formula  symmetry  case  expt.  functional  remark  electron affinity χ [eV]
α-germanium(II) selenide  -  two-dimensional crystal, 2-layer slab  GeSe (Pnma): electron affinity 4.27 eV (ionisation energy less the band gap)  r2SCAN  -  3.47
TiSiO4  Cmmm  (100) surface, 9.4 Å film  -  PBE  -  6.80
CrBr2  C2/m  sheet, 2 layers  -  LDA  not the ground state  4.86
Pb6S5Se  P-3m1  (10-10) surface, 7.4 Å film  -  PBEsol  -  4.20